Calculated properties

Crystal & Symmetry & System & experimental value & Functional & Calculated bandgap energy [eV] \\
\hline
cinnabar (HgS) & P3221 & at 1.5 GPa & HgS (cinnabar (alpha), P3121) at ambient pressure: band gap = 2.1 eV (direct) & DD-r²SCANH & 2.24 \\
Al$_3$Cu$_2$ & #139 & - & - & HSE06 & 0.00 \\
Ni$_3$PdTi$_2$HfP$_4$ & #6 & - & - & rev-vdW-DF2 & 0.00 \\
rocksalt TaN & - & at 7.5 GPa & TaN (NaCl type, Fm-3m) at ambient pressure: band gap = 0 eV (a metal, no gap) & HSE06 & 0.00 \\
oxammite (C$_2$H$_{10}$N$_2$O$_5$) & - & - & - & HSE06+D3 & 5.13 \\
In$_6$AsSb$_5$ & #25 & - & - & HSE06 & 0.17 \\
cubic perovskite TaKO$_3$ & - & - & band gap = 3.6 eV (powder, diffuse reflectance absorption spectroscopy) & r²SCAN+SOC & 2.48 \\
CsPO$_2$ & #152 & - & - & revM06 & 6.21 \\
Au$_5$Ta & #123 & - & - & PBEsol & 0.00 \\
Bi$_3$Cd$_4$Rb & #123 & - & - & HSE03 & 0.00 \\
CaGa4O7 & C2/c & - & - & GLLB-SC & 5.35 \\
CsAuC2 & P42/mmc & - & - & evGW0@r²SCAN & 3.60 \\